r²SCAN run on Cu4HfSe4 (I-42m) finished: mean atomic volume = 21 A^3/atom
r²SCAN+rVV10 run on CrPSe3 (P-1) finished: mean atomic volume = 22 A^3/atom
r²SCAN+rVV10 run on Ba2BiAs (Cmcm) finished: mean atomic volume = 37 A^3/atom
r²SCAN+rVV10 run on BaAg2SiTeS3 (Cm) finished: mean atomic volume = 25 A^3/atom
r²SCAN run on Ca2AgGa3Ge4 (P-4m2) finished: mean atomic volume = 21 A^3/atom
r²SCAN run on BaCrSe2F (P2_1/m) finished: mean atomic volume = 23 A^3/atom
r²SCAN run on EuAgAs (P6_3/mmc) finished: mean atomic volume = 24 A^3/atom; vs measured: volume = 23.86 Å³/atom (diffraction)
r²SCAN run on GdPd2Ge (Pnma) finished: mean atomic volume = 19 A^3/atom
r²SCAN+rVV10 run on SrSiAs2 (I-42d) finished: mean atomic volume = 25 A^3/atom
r²SCAN+rVV10 run on KIn2AcBr6 (R3) finished: mean atomic volume = 38 A^3/atom
r²SCAN+rVV10 run on Cs3NpBr6 (P2_1/c) finished: mean atomic volume = 43 A^3/atom
r²SCAN run on Rb2ThRe2N6 (C2/m) finished: mean atomic volume = 20 A^3/atom
r²SCAN run on Y8Se3S4 (C2/m) finished: mean atomic volume = 24 A^3/atom
r²SCAN+rVV10 run on C6H18Cl4N2Pd (P-1) finished: mean atomic volume = 10 A^3/atom; vs measured: volume = 10.49 Å³/atom (298 K, diffraction)
r²SCAN+rVV10 run on AgCu2PuCl8 (P-1) finished: mean atomic volume = 24 A^3/atom
r²SCAN+rVV10 run on C12H8Br2CoN4 (P-1) finished: mean atomic volume = 12 A^3/atom